1. Mg3HgO4 [P4/nmm]: SevenNet-0 (machine-learned potential) Voigt–Reuss–Hill shear modulus 46.41 GPa, Hill Young's modulus EH 125.2 GPa, elastic constant C11 226.8 GPa, elastic constant C12 73.53 GPa, elastic constant C13 114.5 GPa, elastic constant C33 184.0 GPa
2. HfO2 [P42/nmc], at 2.5 GPa: r²SCAN Voigt–Reuss–Hill shear modulus 80.11 GPa, Hill Young's modulus EH 214.1 GPa, elastic constant C11 424.0 GPa, elastic constant C12 260.5 GPa, elastic constant C13 76.07 GPa [observed: HfO2 (P21/c) at ambient pressure: shear modulus 109.2 GPa (powder, sonic resonance at room temperature); HfO2 (monoclinic, P21/c) at ambient pressure: Young's modulus 240 GPa (298 K)]
3. Ca4Te3O [Pm-3m]: PET-MAD-S 1.6 (machine-learned potential) Voigt–Reuss–Hill shear modulus 30.90 GPa, Hill Young's modulus EH 75.20 GPa, highest Γ-point phonon frequency of the simulation cell 231.1 cm-1, Hill-averaged Poisson ratio 0.217, aggregate compressional wave velocity VP 4.608 km/s, shear sound speed (polycrystalline) 2.771 km/s
4. ordered WSeS0.5Te0.5 [Cm]: rVV10 Voigt–Reuss–Hill shear modulus 32.38 GPa, Hill Young's modulus EH 79.59 GPa, highest Γ-point phonon frequency of the simulation cell 379.4 cm-1, W2S3Te–W2Se3Te mixing energy (Imm2 endmembers as reference) 7.407 meV atom⁻¹, Hill-averaged Poisson ratio 0.229
5. InAuZr [P-6m2]: HSE Voigt–Reuss–Hill shear modulus 59.90 GPa, Hill Young's modulus EH 154.3 GPa, elastic constant C11 228.3 GPa, elastic constant C12 103.2 GPa, elastic constant C13 64.28 GPa, elastic constant C33 187.6 GPa
6. AgBGeO4 [I-4]: GGA-PBEsol Voigt–Reuss–Hill shear modulus 39.19 GPa, Hill Young's modulus EH 104.2 GPa, elastic constant C11 161.0 GPa, elastic constant C12 79.04 GPa, elastic constant C13 82.29 GPa
7. BaCa3Zn2 [P4mm]: GGA-PBEsol Voigt–Reuss–Hill shear modulus 15.53 GPa, Hill Young's modulus EH 38.17 GPa, elastic constant C11 44.78 GPa, elastic constant C12 12.92 GPa, elastic constant C13 14.66 GPa, elastic constant C33 37.70 GPa
8. Pb6SnS3Te4 [Cm]: PET-MAD-S 1.6 (machine-learned potential) Voigt–Reuss–Hill shear modulus 13.17 GPa, Hill Young's modulus EH 33.60 GPa, Hill-averaged Poisson ratio 0.276, aggregate compressional wave velocity VP 2.431 km/s, shear sound speed (polycrystalline) 1.352 km/s, Debye temperature ΘD from the average sound velocity 140.6 K
9. gold(III) phosphate (AuPO4) [I-4]: GGA-PBEsol Voigt–Reuss–Hill shear modulus 44.43 GPa, Hill Young's modulus EH 107.1 GPa, elastic constant C11 236.0 GPa, elastic constant C12 -52.82 GPa, elastic constant C13 39.89 GPa
10. ordered BaPdTe0.5Se0.5 [C2/m]: SevenNet-0 (machine-learned potential) Voigt–Reuss–Hill shear modulus 16.76 GPa, Hill Young's modulus EH 45.57 GPa, highest Γ-point phonon frequency of the simulation cell 120.6 cm-1, BaPdTe–BaPdSe mixing energy (P63/mmc endmembers as reference) 5.175 meV atom⁻¹, Hill-averaged Poisson ratio 0.359, aggregate compressional wave velocity VP 3.371 km/s
11. InZn2Nb3 [P4/mmm]: MACE-MPA-0 (machine-learned potential) Voigt–Reuss–Hill shear modulus 60.45 GPa, Hill Young's modulus EH 160.0 GPa, elastic constant C11 248.4 GPa, elastic constant C12 112.8 GPa, elastic constant C13 121.1 GPa, elastic constant C33 173.8 GPa
12. Bi2SnGa4Se [I-42m]: GGA-PBEsol Voigt–Reuss–Hill shear modulus 21.88 GPa, Hill Young's modulus EH 56.32 GPa, elastic constant C11 63.88 GPa, elastic constant C12 34.60 GPa, elastic constant C13 33.81 GPa, elastic constant C33 64.09 GPa
13. Fe5Mn3 [R32]: SevenNet-l3i5 (machine-learned potential) (remark: doubtful: it relaxed to a cell whose proportions differ from the given one's by over 8%) Voigt–Reuss–Hill shear modulus 79.58 GPa, Hill Young's modulus EH 201.8 GPa, highest Γ-point phonon frequency of the simulation cell 296.7 cm-1, mixing energy relative to Mn and Fe in the Pm-3n structure 32.75 meV atom⁻¹, Hill-averaged Poisson ratio 0.268, aggregate compressional wave velocity VP 5.561 km/s
14. CdPb2SSe2 [P-3m1]: PET-OMat-S (machine-learned potential) Voigt–Reuss–Hill shear modulus 19.61 GPa, Hill Young's modulus EH 52.24 GPa, elastic constant C11 75.35 GPa, elastic constant C12 40.68 GPa, elastic constant C13 40.22 GPa, elastic constant C33 74.47 GPa
15. aluminium nitride (AlN) [F-43m]: GGA-PBEsol Voigt–Reuss–Hill shear modulus 119.7 GPa, Hill Young's modulus EH 299.8 GPa, elastic constant C11 288.4 GPa, elastic constant C12 158.9 GPa, elastic constant C44 180.4 GPa, Hill-averaged Poisson ratio 0.253 [observed: AlN (P63mc): shear modulus 130.8 GPa, Poisson's ratio 0.237 (ceramic, sintered, 4-6 um grains, 1-2% voids); AlN (hexagonal, P63mc): Young's modulus 350 GPa (ceramic, approximate)]
16. ordered Ge0.75Si0.25O2 [Pmmm]: r²SCAN Voigt–Reuss–Hill shear modulus 162.0 GPa, Hill Young's modulus EH 403.8 GPa, Hill-averaged Poisson ratio 0.246, aggregate compressional wave velocity VP 9.124 km/s, shear sound speed (polycrystalline) 5.294 km/s
17. Sn2BaS3 [P-3m1]: PET-MAD-S 1.6 (machine-learned potential) Voigt–Reuss–Hill shear modulus 25.98 GPa, Hill Young's modulus EH 66.05 GPa, elastic constant C11 81.21 GPa, elastic constant C12 28.00 GPa, elastic constant C13 36.31 GPa, elastic constant C33 69.31 GPa
18. BiYS2Se [P2/m]: rVV10 Voigt–Reuss–Hill shear modulus 18.58 GPa, Hill Young's modulus EH 47.47 GPa, highest Γ-point phonon frequency of the simulation cell 258.3 cm-1, Bi2S2Se–Y2S2Se mixing energy (R-3m endmembers as reference) 13.08 meV atom⁻¹, Hill-averaged Poisson ratio 0.278
19. HfTiMo2 [P4/mmm]: PET-OMAD-S (machine-learned potential) Voigt–Reuss–Hill shear modulus 25.60 GPa, Hill Young's modulus EH 72.76 GPa, elastic constant C11 207.4 GPa, elastic constant C12 125.2 GPa, elastic constant C13 128.6 GPa, elastic constant C33 206.0 GPa
20. RhMo2Ta3 [P4/mmm]: PET-OMAD-S (machine-learned potential) Voigt–Reuss–Hill shear modulus 74.11 GPa, Hill Young's modulus EH 200.3 GPa, elastic constant C11 332.4 GPa, elastic constant C12 194.0 GPa, elastic constant C13 148.9 GPa, elastic constant C33 373.8 GPa
21. GaIn5As3P3 [P3m1]: GGA-PBEsol Voigt–Reuss–Hill shear modulus 29.97 GPa, Hill Young's modulus EH 77.39 GPa, elastic constant C11 107.0 GPa, elastic constant C12 42.67 GPa, elastic constant C13 35.08 GPa, elastic constant C33 115.8 GPa
22. La2Pt2SbAs [C2/m]: MACE-MPA-0 (machine-learned potential) Voigt–Reuss–Hill shear modulus 31.94 GPa, Hill Young's modulus EH 85.42 GPa, highest Γ-point phonon frequency of the simulation cell 197.2 cm-1, Hill-averaged Poisson ratio 0.337, aggregate compressional wave velocity VP 3.651 km/s, shear sound speed (polycrystalline) 1.809 km/s
23. Al6P5As [P-4m2]: GFN1-xTB (tight binding) Voigt–Reuss–Hill shear modulus 35.97 GPa, Hill Young's modulus EH 92.03 GPa, elastic constant C11 124.8 GPa, elastic constant C12 29.96 GPa, elastic constant C13 53.65 GPa, elastic constant C33 101.3 GPa
24. InIrHfMg [F-43m]: SevenNet-0 (machine-learned potential) Voigt–Reuss–Hill shear modulus 13.18 GPa, Hill Young's modulus EH 38.24 GPa, elastic constant C11 149.5 GPa, elastic constant C12 118.9 GPa, elastic constant C44 11.92 GPa, Hill-averaged Poisson ratio 0.451
25. ordered Cd0.75Hg0.25S0.5Te0.5 [R3m]: PET-OMAD-S (machine-learned potential) Voigt–Reuss–Hill shear modulus 13.48 GPa, Hill Young's modulus EH 36.93 GPa, elastic constant C11 71.46 GPa, elastic constant C12 36.76 GPa, elastic constant C13 32.46 GPa, elastic constant C33 79.62 GPa
26. Ni2RhSc3 [P4/mmm]: SevenNet-l3i5 (machine-learned potential) Voigt–Reuss–Hill shear modulus 31.86 GPa, Hill Young's modulus EH 87.93 GPa, elastic constant C11 171.9 GPa, elastic constant C12 99.80 GPa, elastic constant C13 98.21 GPa, elastic constant C33 162.8 GPa
27. MoTa2AsP2 [Amm2]: PET-MAD-S 1.6 (machine-learned potential) Voigt–Reuss–Hill shear modulus 114.7 GPa, Hill Young's modulus EH 282.9 GPa, Hill-averaged Poisson ratio 0.233, aggregate compressional wave velocity VP 5.637 km/s, shear sound speed (polycrystalline) 3.325 km/s, Debye temperature ΘD from the average sound velocity 436.6 K
28. Al8CdCaO14 [C2]: MACE-MPA-0 (machine-learned potential) Voigt–Reuss–Hill shear modulus 45.72 GPa, Hill Young's modulus EH 121.0 GPa, highest Γ-point phonon frequency of the simulation cell 880.0 cm-1, Hill-averaged Poisson ratio 0.324, aggregate compressional wave velocity VP 7.373 km/s, shear sound speed (polycrystalline) 3.765 km/s
29. IrCoTi2La [Cmcm]: PET-OMat-S (machine-learned potential) Voigt–Reuss–Hill shear modulus 25.10 GPa, Hill Young's modulus EH 69.97 GPa, highest Γ-point phonon frequency of the simulation cell 299.5 cm-1, LaTi2Ir2–LaTi2Co2 mixing energy (I4/mmm endmembers as reference) -6.121 meV atom⁻¹, Hill-averaged Poisson ratio 0.394, aggregate compressional wave velocity VP 4.111 km/s
30. AlRuW [I4mm]: PET-MAD-S 1.6 (machine-learned potential) Voigt–Reuss–Hill shear modulus 107.4 GPa, Hill Young's modulus EH 273.0 GPa, elastic constant C11 333.5 GPa, elastic constant C12 126.8 GPa, elastic constant C13 152.5 GPa, elastic constant C33 263.2 GPa
31. GaIn2NAs2 [I-4m2]: GGA-PBEsol Voigt–Reuss–Hill shear modulus 33.99 GPa, Hill Young's modulus EH 89.06 GPa, elastic constant C11 131.8 GPa, elastic constant C12 44.38 GPa, elastic constant C13 62.31 GPa, elastic constant C33 102.5 GPa
32. ordered Zn0.5Cd0.5S0.25Se0.5Te0.25 [Amm2]: DFT-LDA Voigt–Reuss–Hill shear modulus 21.82 GPa, Hill Young's modulus EH 58.44 GPa, highest Γ-point phonon frequency of the simulation cell 260.0 cm-1, Cd4SSe2Te–Zn4SSe2Te mixing energy (Amm2 endmembers as reference) 15.06 meV atom⁻¹, Hill-averaged Poisson ratio 0.339, aggregate compressional wave velocity VP 4.013 km/s